Task: estimate the r2SCAN+rVV10 result for a (001) slab of tetragonal La4In2O [I4/mmm, #139].
Answer: surface energy 0.71 J/m2

Q: What does r2SCAN+rVV10 give for a (010) slab of orthorhombic YGa [Cmcm, #63]?
A: The surface energy is 1.00 J/m2.

Q: What does HSE06+D3 give for orthorhombic Sr2CdAs2 [Cmc21, #36]?
A: The magnetic moment is 0.00 μB/atom.

Q: What does DFT (r2SCAN) give for orthorhombic oxalonitrile [Pbca, #61]?
A: The electronic permittivity behind the polarons is 2.19, the static permittivity behind the polarons is 2.7 and the mean energy of the longitudinal polar phonons is 31 meV.

Task: estimate the hybrid DFT (HSE06) result for K2CeO3 [C2/m].
Answer: calculated least direct gap 4.22 eV and calculated band gap with spin-orbit coupling 4.11 eV

Task: estimate the hybrid DFT (HSE06) result for orthorhombic thallium monochloride [Cmcm, #63].
Answer: calculated band gap 3.05 eV
In experiments on TlCl (Pm-3m), the band gap is 3.2 eV (single crystal, luminescence excitation spectra).

Task: estimate the r2SCAN+rVV10 result for orthorhombic Cu2GeSe2S [Imm2, #44].
Answer: formation energy -0.31 eV/atom

Q: What does DFT (r2SCAN) give for rhombohedral Ba3As2O6 [R-3m, #166] (ISPIN = 1)?
A: The formation energy is -2.43 eV/atom.

Q: What does PBE0 give for rhombohedral CoSc8Al7F48 [R-3, #148] (remark: the magnetic order is undecided)?
A: The largest atomic moment is 3.22 μB and the magnetisation is 0.05 T.

Task: estimate the r2SCAN+rVV10 result for a (20-1) slab of monoclinic PtGa3(NO2)4(NO3)16 [C2, #5] (remark: perhaps lowered by a distortion).
Answer: surface energy 0.27 J/m2

Q: What does r2SCAN, against HSE06's band edges give for Nb on Th's site in Th2Se5 [Pbcn]?
A: The defect's donor level, below the conduction-band bottom is 1.31 eV, the defect's acceptor level, above the valence-band top is 0.40 eV and the defect's deepest level, from the nearer band edge is 0.40 eV.

Q: What does r2SCAN+U give for a neutral Fe vacancy in Fe2O2(TeO3) [P21/c] (Fe-rich)?
A: The formation energy is 6.36 eV.